How well do first-principles methods describe C2H6N2S (P-1)?

Volume
- calculated, r2SCAN+rVV10: 9.58 Å³/atom
- measured: 10.06 Å³/atom (100 K, diffraction)